formula & space group & case & method & E_f [eV atom⁻¹] & expt. \\
\hline
PbTiO3 & Cmc21 & - & HSE06 hybrid DFT & -2.29 & PbTiO3 (P4mm): formation enthalpy = -1195 kJ/mol (298 K) \\
cerium orthotantalate & No. 14 & - & r2SCAN meta-GGA & -3.43 & - \\
Ag3Ru4Te8SeCl & No. 6 & - & r2SCAN meta-GGA & -0.30 & - \\
NaSc2Te4 & No. 10 & - & r2SCAN meta-GGA & -1.26 & - \\
Ge2SiAs2 & No. 12 & - & r2SCAN0 & -0.04 & - \\
silicon monoarsenide & No. 12 & nonmagnetic calculation & r2SCAN+rVV10 & -0.09 & - \\
Cs3InSb2 & No. 72 & - & r2SCAN+rVV10 & -0.61 & - \\
half-Heusler LiInSi & - & - & r2SCAN+rVV10 & -0.06 & - \\
KTlAl2O4 & No. 61 & - & r2SCAN meta-GGA & -2.56 & - \\
Fe2PtCu & No. 123 & - & r2SCAN meta-GGA & -0.17 & - \\
RbAgHgTe2 & No. 62 & - & HSE06+D3 & -0.56 & - \\
Y11Fe12C18 & No. 25 & - & r2SCAN meta-GGA & -0.12 & - \\
orthorhombic cerium(III) vanadium(III) oxide & - & - & r2SCAN+U & -3.25 & - \\
B2 NiGa & Pm-3m & - & r2SCAN meta-GGA & -0.36 & formation enthalpy = -89.7 kJ/mol (give or take 0.02, by high-temperature direct synthesis calorimetry) \\
Tl2ICl & No. 119 & - & r2SCAN+rVV10 & -0.94 & - \\
Cu3Au-type Ni3Pt & - & - & r2SCAN meta-GGA & -0.09 & - \\